Cu3Mg(OH)6Cl2 (P-3m1): calculated and measured properties

Lattice constant c
- calculated, revTPSS: 5.803 Å
- calculated, MS2: 5.796 Å
- calculated, RPBE: 5.994 Å
- calculated, LDA: 5.61 Å
- calculated, r²SCAN+U+rVV10: 5.693 Å
- calculated, HSE06: 5.806 Å
- calculated, SCAN: 5.76 Å
- calculated, r²SCAN: 5.776 Å
- calculated, HSEsol: 5.698 Å
- calculated, PBEsol: 5.698 Å
- calculated, PBE0: 5.803 Å
- calculated, vdW-DF-cx: 5.705 Å
- calculated, PBE: 5.84 Å
- calculated, vdW-DF3-opt2: 5.726 Å
- lab: 5.747 Å (293 K, diffraction)

Volume
- calculated, LDA: 10.04 Å³/atom
- calculated, PBEsol: 10.55 Å³/atom
- calculated, MS2: 10.83 Å³/atom
- calculated, rVV10: 11.04 Å³/atom
- calculated, PBE+D3: 10.71 Å³/atom
- calculated, r²SCAN+U: 10.78 Å³/atom
- calculated, BLYP: 11.82 Å³/atom
- calculated, r²SCAN: 10.72 Å³/atom
- calculated, r²SCAN+rVV10: 10.56 Å³/atom
- calculated, PBE: 11.24 Å³/atom
- calculated, revPBE: 11.76 Å³/atom
- calculated, HSEsol: 10.52 Å³/atom
- calculated, vdW-DF-cx: 10.64 Å³/atom
- calculated, PBE0: 10.98 Å³/atom
- lab: 10.88 Å³/atom (293 K, diffraction)

Curie-Weiss temperature
- calculated, r²SCAN+U+rVV10: 22 K
- lab: 20.6 K (haydeeite, single crystal, x about 1 in Cu(4-x)Mgx(OH)6Cl2, Curie-Weiss susceptibility)